Computed values

r2SCAN meta-GGA run on In2Cu2Hf2Se5S (Pm), -1.5% uniaxial strain along [100] finished: maximum distance from Cu to its first-shell neighbors = 2.683 Å, mean transverse strain ε_trans = 0.498 %
r2SCAN meta-GGA run on Co3RhN (Pm-3m) finished: formation energy per atom = 0.0 eV per atom
PET-MAD-S 1.6 (machine-learned potential) run on In5Ga3P4As4 (R3m) finished: atomic volume = 25 Å³/atom
r2SCAN+D3(BJ) run on PI5 (phosphorus(V) iodide) (P4/nmm), at a pressure of 8 GPa (remark: doubtful) finished: density of states within about 0.4 eV of the Fermi energy = 0.489 states/eV per atom
GGA-PBEsol run on Cd2PbSe3 (P2_1/m) finished: formation energy per atom = -0.4 eV per atom
rev-vdW-DF2 run on MoNbTe4 (Amm2), under uniaxial strain of +0.8% in the [100] direction finished: density of states within about 0.2 eV of the Fermi energy = 0.608 states/eV per atom, E(ε) − E(0) = 0.467 meV atom⁻¹, stress along the uniaxial loading direction (positive for tension) = 0.799 GPa
GGA-PBEsol run on cubic potassium hexabromotellurate(IV), -3% [001] uniaxial strain, lateral dimensions fixed finished: electron effective mass = 0.32 m_0
PET-OMat-S (machine-learned potential) run on Al3Fe5 (Cmmm) (remark: without LO-TO splitting) finished: highest Γ-point phonon frequency = 389 cm⁻¹
HSE06+D3(BJ) run on C5H8NO3PS (P2_1/c), at a pressure of 1.5 GPa finished: atomic volume = 9 Å³/atom; vs lab value: C5H8NO3PS (P21/c) at ambient pressure: volume 10.40 Å³/atom (200 K, diffraction)
HSE06@PBE run on Ag6AsPS6 (R3) finished: calculated VBM–CBM gap = 1.9 eV
GGA-PBEsol run on Ni4PtCo4 (I4/mmm), +2.4% [100] uniaxial strain, lateral dimensions fixed finished: density of states within about 0.2 eV of the Fermi energy = 0.994 states/eV per atom, spin polarisation near the Fermi level = -63.44 %, largest atomic spin magnetic moment = 1.703 Bohr magnetons, E(ε) − E(0) = 7.605 meV atom⁻¹, stress along the uniaxial loading direction (positive for tension) = 9.000 GPa
DFT-LDA run on Co4Ir3 (R3m) (remark: doubtful: it includes the strain energy of another functional's geometry) finished: formation energy per atom = 0.1 eV per atom
HSE06+D3(BJ) run on C22H15Cl2O6P (P1) (remark: doubtful) finished: electron effective mass = 4.21 m_0
r2SCAN+rVV10 run on ZnMnF4 (Pnc2) (remark: not the ground state) finished: electron effective mass = 0.47 m_0
PET-OMAD-S (machine-learned potential) run on In4NP2As (Pm) finished: formation energy per atom = -0.1 eV per atom
AM05 run on PtCoMnMg (P-42m) finished: density of states within about 0.4 eV of the Fermi energy = 0.969 states/eV per atom, spin polarisation near the Fermi level = -8.99 %, largest atomic spin magnetic moment = 3.235 Bohr magnetons